First-principles data

Compound & Space group & System & Functional & Remark & Result & experiment \\
\hline
AuVO₄ & P4/n, #85 & - & the learned potential PET-OMATPES, at its own relaxed structure and not DFT's & - & volume in a learned potential, at its own relaxed structure 15.45 Å³ per atom; formation energy in a learned potential, at its own relaxed structures -1.417 eV per atom; energy above rivals in a learned potential, at its own relaxed structures 21 meV per atom & - \\
ordered Sc₀.₇₅In₀.₂₅N & P4/nmm, #129 & - & r²SCAN & - & formation energy -1.6 eV/atom & - \\
Tl₂YOsO₇ & Cmmm, #65 & - & r²SCAN & - & largest atomic moment 1.05 μB; magnetisation 0.00 T & - \\
FeRu₄Al₃ & P4/mmm, #123 & - & r²SCAN & - & volume 13 Å³/atom & - \\
BeCrN₂ & R3m, #160 & - & r²SCAN & - & formation energy -0.8 eV/atom & - \\
MnCu4Ga & P-3m1 & (01-12) surface & r²SCAN & - & surface energy 1.1 J/m2 & - \\
orthorhombic MnCoSi & - & - & r²SCAN & - & formation energy -0.5 eV/atom & - \\
DyNiPtO₄ & C2, #5 & - & r2SCAN+U & - & formation energy -2.0 eV/atom & - \\
orthorhombic CoTe₂ & Pnnm, #58 & - & r2SCAN+D4 & - & formation energy -0.2 eV/atom & formation enthalpy = -19.5 kcal/mol (measured at 603-723 K, corrected to 298 K with estimated heat capacity change, emf cell) \\
CrRuSbO₇ & P1, #1 & - & r2SCAN+U+rVV10 & the magnetic order is undecided & largest atomic moment 2.41 μB; magnetisation 0.00 T & - \\
Y3B & P-31m & - & r²SCAN & - & density 4.43 g/cm³; energy above competing phases 38 meV/atom; cohesive energy 4.84 eV/atom; states at Fermi level 0.71 per eV per atom & - \\
Mn₂ZrGa & Fm-3m, #225 & - & r²SCAN & - & shear modulus 45 GPa; Young's modulus 116 GPa & - \\
Ta₇Si & P4/mmm, #123 & - & r²SCAN & - & formation energy -0.2 eV/atom & - \\
Sc₅C₃As & Cmcm, #63 & - & r²SCAN & - & volume 15 Å³/atom & - \\
AlTiTaO₆ & P321, #150 & - & HSE & - & calculated band gap 4.5 eV & - \\
SrNi₂(PO₄)₂ & R-3, #148 & - & r2SCAN+U & - & volume 11 Å³/atom & SrNi2(PO4)2 (P-1): volume = 11.50 Å³/atom (diffraction) \\
MgGe₂Se₅ & P-1, #2 & - & r2SCAN+rVV10 & - & magnetic moment 0.0 μB/atom & - \\
CsMgAlF₆ & Imma, #74 & - & HSE & - & calculated band gap 9.3 eV & - \\
Ti₂MnIr & P4/mmm, #123 & - & r2SCAN+DMFT at 600 K with a fixed double counting & - & magnetic ions' share of the states at the poorer edge of the gap by DMFT, taken as 0 if there is no gap or a wide band sets it 0.00 % & - \\
NbP₂Se₇ & C2/m, #12 & - & r2SCAN+rVV10 & - & volume 25 Å³/atom & - \\
ZnNi₄O₈ & R-3m, #166 & - & HSE & - & Young's modulus in HSE06 172 GPa; shear modulus in HSE06 67 GPa; bulk modulus in HSE06 129 GPa; Young's modulus along the stiffest direction 299 GPa & - \\
Ni₃SiO₅ & R-3, #148 & - & r2SCAN+U & - & volume 12 Å³/atom & - \\
Ni₃SnO₅ & P2₁/m, #11 & - & r2SCAN+U+rVV10 & - & volume 10 Å³/atom & - \\
Li₂MgCdHfO₅ & C2, #5 & - & r²SCAN & - & formation energy -2.6 eV/atom & - \\